DFT results

crystal; space group; functional; remark; result; expt.
orthorhombic AlGe4La2Ni3; C222; PBEsol; -; density of states N(E) averaged over approximately E_F ± 0.4 eV 0.428 states/eV per atom; -
triclinic Ba2LaO6Ru; P-1; HISS; not the ground state; "calculated largest spacing between adjacent energy levels near the Fermi level 3.241 eV; calculated energy of the lowest unoccupied state relative to the highest occupied state 3.241 eV; maximum site-projected spin moment 2.015 μ_B"; ordered moment 1.96 μB (powder, for Ru, neutron diffraction)